Computed values

Q: What does PET-OMAD-S (machine-learned potential) give for Sr₃Pb₃N₂Bi₂ [P3̄m1] (2/2 superlattice)?
A: The V/N is 27.0 Å^3/atom.

Task: estimate the SevenNet-0 (machine-learned potential) result for AuCd-type PtMo.
Answer: formation energy -0.40 eV per atom

Task: estimate the rev-vdW-DF2 result for a freestanding sheet of ferrous chloride (FeCl₂).
Answer: magnetic moment per atom 1.33 μ_B/atom

Task: estimate the HSE result for ZnMgO₂ [P3m1] (2/2 superlattice).
Answer: calculated E_gap 3.35 eV
As measured, ZnMgO2 (alloy, P63mc) has a band gap of 4.5 eV (film).